{"compound": "Y3CoAlS7", "space_group": "P6_3", "method": "HSE06", "remark": "doubtful: the run may have ended in a false, metastable or unconverged electronic or spin state", "largest spin moment on one atom [μB]": 1.152}
{"compound": "La6Mn2InGaS14", "space_group": "P3", "system": "ferromagnetic (0001) planes stacked antiferromagnetically", "method": "PBEsol", "largest spin moment on one atom [μB]": 4.014, "energy relative to the ferromagnetic start [meV per Mn atom]": -189.2}
{"compound": "SrCr4Se8", "space_group": "R-3m", "system": "ferromagnetic (10-10) planes stacked antiferromagnetically", "method": "HSE06", "largest spin moment on one atom [μB]": 3.027}
{"compound": "CuCrO2", "space_group": "P6_3/mmc", "experiment": "CuCrO2 (R-3m): ordered moment 2.8 μB (single crystal, for Cr, 5 K, neutron diffraction)", "method": "PBEsol+SOC", "largest spin moment on one atom [μB]": 2.816, "largest orbital moment on one atom, in size [μB]": 0.030}
{"compound": "BaAgCrTe3", "space_group": "P2_1/m", "system": "ferromagnetic (010) planes stacked antiferromagnetically", "method": "PBEsol", "largest spin moment on one atom [μB]": 3.053, "energy relative to the ferromagnetic start [meV per Cr atom]": 24.43}
{"compound": "Rb2MoOCl5", "space_group": "I4mm", "method": "MGGAC", "largest spin moment on one atom [μB]": 0.888}
{"compound": "BaVI4", "space_group": "P2/m", "system": "spins 120° spiral", "method": "HSE06+D3(BJ)", "largest spin moment on one atom [μB]": 2.690, "energy relative to the parallel start [meV per V atom]": -0.427}
{"compound": "monoclinic double perovskite Sr2CrSbO6", "space_group": "C2/m", "system": "all spins aligned parallel", "experiment": "Sr2CrSbO6 (P-1): ordered moment 2.368 μB (for Cr, 2 K, neutron powder diffraction)", "method": "r2SCAN", "largest spin moment on one atom [μB]": 2.807}
{"compound": "EuFCl", "space_group": "P4/nmm", "method": "PBEsol", "largest spin moment on one atom [μB]": 6.672}
{"compound": "K6Fe2O5", "space_group": "Cm", "system": "ε = +1.6% along [001], all other strain components zero", "method": "PBEsol", "largest spin moment on one atom [μB]": 3.189, "energy relative to the unstrained cell [meV/atom]": 0.517, "uniaxial stress, positive in tension [GPa]": 0.701}
{"compound": "Ba2FeF6", "space_group": "I4/mmm", "system": "ferromagnetic (110) planes stacked antiferromagnetically", "experiment": "Ba2FeF6 (I4/mmm): ordered moment 3.46 μB (for Fe, 4.2 K)", "method": "PBEsol", "largest spin moment on one atom [μB]": 3.453, "energy relative to the ferromagnetic start [meV per Fe atom]": -81.19}
{"compound": "CrP2Se6", "space_group": "R3", "system": "(0001)-plane biaxial strain: -3%", "method": "HSE06", "largest spin moment on one atom [μB]": 3.083}
{"compound": "H4CuO2F2", "space_group": "C2/m", "experiment": "ordered moment 0.8 μB (for Cu, neutron diffraction)", "method": "HSE06", "largest spin moment on one atom [μB]": 0.795, "median energy of the optical transitions [eV]": 16.94}
{"compound": "VMo3SSe7", "space_group": "P3m1", "method": "HSE06", "largest spin moment on one atom [μB]": 1.347}
{"compound": "Sr2NiSeO6", "space_group": "I4/m", "method": "HSE06", "remark": "not the ground state", "largest spin moment on one atom [μB]": 1.745}
{"compound": "CsScMnI6", "space_group": "P312", "system": "-3% biaxial strain in the (0001) plane", "method": "MGGAC", "largest spin moment on one atom [μB]": 4.493}